Calculated properties

With DFT (r2SCAN), we obtain for PbCa6O8 (space group Fm-3m) a V/N of 14.7 Å3/atom.
With DFT (r2SCAN), we obtain for NiRhPdPt (space group I-4m2) a V/N of 13.9 Å3/atom.
With DFT (r2SCAN), we obtain for Ga2Ni6N (space group P4/mmm) a V/N of 10.8 Å3/atom.
Calculations on Ga2CoSc6 (space group P-62m) with DFT (r2SCAN) yield a V/N of 20.4 Å3/atom.
With DFT (r2SCAN), we obtain for SnSc2YC (space group P4/mmm) a V/N of 20.2 Å3/atom.
With DFT (r2SCAN), we obtain for Ru3S8 (space group R-3) a V/N of 16.6 Å3/atom.
Experimentally, FeVO4 (Cmcm) has a volume of 11.86 Å³/atom (diffraction). Calculations on ferric vanadate (space group I-4) with r2SCAN+U yield a V/N of 21.7 Å3/atom.
Calculations on YFeSi2 (space group P21/m) with DFT (r2SCAN) yield a V/N of 16.2 Å3/atom.
Calculations on RhIr3Ge4 (space group Pm) with DFT (r2SCAN) yield a V/N of 15.5 Å3/atom.
When C9H10ClNO3 (Cc) is measured, the volume is 9.85 Å³/atom (293 K, diffraction). Calculations on C9H10ClNO3 (space group Cc) with r2SCAN+rVV10 yield a V/N of 9.2 Å3/atom.
Calculations on Ti2NbGe2 (space group P4/mbm) with DFT (r2SCAN) yield a V/N of 16.1 Å3/atom.
With DFT (r2SCAN), we obtain for IrY2NaO6 (space group P21/c) a V/N of 12.2 Å3/atom.
Calculations on Zn3Rh2Y (space group Cmcm) with DFT (r2SCAN) yield a V/N of 16.9 Å3/atom.
Calculations on Ta2HfN (space group P4/nmm) with DFT (r2SCAN) yield a V/N of 15.1 Å3/atom.
Calculations on Y2EuTe4 (space group P2/m) with r2SCAN+rVV10 yield a V/N of 35.2 Å3/atom.
Calculations on AlPtPd2 (space group Fmmm) with DFT (r2SCAN) yield a V/N of 14.6 Å3/atom.